We ran r2SCAN+SOC on Au3Li (space group P4/mmm) and found that its V/N is 16.3 Å³ per atom. In the lab, Au3Li (Pm-3m) shows a volume of 15.68 Å³/atom (diffraction).
When InNiSn (space group P42/mmc) is calculated with HSE06, the density of states within about 0.2 eV of the Fermi energy is 0.324 states/eV per atom.
When HfCu3S4 (space group P-43m) is calculated with SCAN, the density of states within about 0.2 eV of the Fermi energy is 1.024 states/eV per atom.
When TiHfCr4 (space group F-43m) is calculated with PBEsol, the density of states within about 0.2 eV of the Fermi energy is 0.566 states/eV per atom, the modulus of rigidity (Hill average) is 73.28 GPa, the Hill Young's modulus E_H is 196.9 GPa, the C11 is 300.6 GPa, the C12 is 164.3 GPa and the C44 is 76.93 GPa.
We ran vdW-DF3-opt1 on MgZrCo (space group Cmcm) (at 6 gigapascals) and found that its V/N is 16.8 Å³ per atom.
When VNiGa2 (space group P4/mmm) is calculated with r2SCAN, the ab-plane ρ × λ is 12.76 10⁻¹⁶ Ω m² and the (ρλ)_c is 10.92 10⁻¹⁶ Ω m².
When Rh3Zn2Sb (space group P-3m1) (under uniaxial strain of +3% in the [11-20] direction) is calculated with r2SCAN, the V/N is 14.7 Å³ per atom.
When Zn2HgTe3 (space group I212121) is calculated with PBEsol, the V/N is 26.8 Å³ per atom.
We ran r2SCAN on HfTaIn4 (space group P4/mmm) and found that its density of states within about 0.2 eV of the Fermi energy is 0.427 states/eV per atom.
When VNi (space group P4/mmm) is calculated with MS2, the V/N is 11.5 Å³ per atom.
We ran PET-MAD-S 1.6 (machine-learned potential) on CaCu2Si (space group P63/mmc) and found that its C44 is 21.64 GPa, its Poisson's ratio (Voigt–Reuss–Hill average) is 0.253, its polycrystalline longitudinal sound velocity is 5.323 km/s, its v_t (polycrystal) is 3.061 km/s and its Debye temperature derived from elastic moduli is 386.6 K.
When Sc4La3BiO12 (space group P1) is calculated with HSE06, the calculated band gap E_g is 4.66 eV.